Computed values

Formula  Space group  System  Method  Remark  Result  experiment
monoclinic Na₂TeO₃ (sodium tellurite)  No. 14  -  the study of doping limits (r²SCAN, against HSE06's band edges)  -  n-type dopability limit below the conduction-band minimum (CBM) 0.97 eV; p-type pinning energy relative to the VBM 0.44 eV  -
Ti3Te2  I4/mmm  -  r²SCAN+rVV10  -  maximum atomic magnetic moment μ_max 0.94 Bohr magnetons; saturation magnetization 0.00 T; magnitude of the spin polarisation of the Fermi-level density of states 0.00 %; ferromagnetic stabilization energy relative to the lowest competing magnetic order -46 meV per magnetic atom  -
cubic Nb₆RhAu  No. 200  -  r2SCAN  −1.24 eV and −0.90 eV on other faces  r²SCAN adsorption energy of H -1.15 eV  -
Co16Si15Bi  Fm-3m  (110) surface  r2SCAN  -  work function Φ 4.7 eV  -
211 MAX phase Zr₂AlC  -  -  LDA  -  volume per atom 17 Å³/atom  -
SrCa3Pt  Cmmm  (010) surface  r2SCAN  -  surface formation energy 0.4 J m-2  -
LiEr3Ir2  P4/mmm  -  PBEsol  -  formation energy -0.6 eV/atom  -
MgGaO(BO3)  Pnma  -  r2SCAN  -  net magnetic moment μ 0.0 μ_B/atom  -
perovskite YTiO3  Pnma  -  r2SCAN  -  net magnetic moment μ 0.2 μ_B/atom  saturation moment per atom 0.166 μB (single crystal)
orthorhombic MgCu₆Al₆  No. 71  -  r2SCAN  -  vF (rms) 7.09 10⁵ m/s; intraband plasma frequency for a-axis polarisation 5.67 eV; Drude plasma frequency for E ∥ b 5.01 eV; plasma frequency for light polarized along c 4.96 eV  -
orthorhombic ordered Hg₀.₂₅Zn₀.₇₅Se  No. 31  As atom occupying a Se lattice site  r²SCAN+rVV10, against HSE06's band edges  -  depth ΔE of the deepest defect level from the closer of Ec and Ev 0.39 eV; defect acceptor level above the valence band edge 0.39 eV  -
orthorhombic Co₂RuSn₃  No. 51  -  r2SCAN  -  net magnetic moment μ 0.0 μ_B/atom  -
monoclinic PbZrO₄  No. 13  -  DD-r²SCANH with spin-orbit coupling  -  energy by which the lowest direct gap exceeds the band gap with the DD-r2SCANH functional 0.17 eV  -
FeSi2  P4/mmm  dilute Ga solute  r2SCAN  -  Ga solution enthalpy 0.03 eV; Ga solution enthalpy at saturation 0.03 eV; Ga-induced volume change per dopant atom 2.6 Å^3; solution enthalpy difference (at saturation minus from the element) 0.00 eV  -
tetragonal Cs₄Ca₃F₁₀  No. 139  -  r2SCAN  -  mass density 4.18 g/cc; energy above the convex hull of competing phases 0 meV atom⁻¹; E_coh 4.68 eV/atom  -
tetragonal BeIn₂Te₄  No. 82  -  r²SCAN+rVV10  -  elongation of the equilibrium morphology 1.06; particle flatness (Wulff model) 1; area fraction of the dominant facet family in the Wulff shape 49 %; mean specific surface energy of the Wulff polyhedron 0.51 J m-2; formation energy at a particle size of 5 nm -0.306 eV/atom; sphericity Ψ of the equilibrium particle shape 0.94  -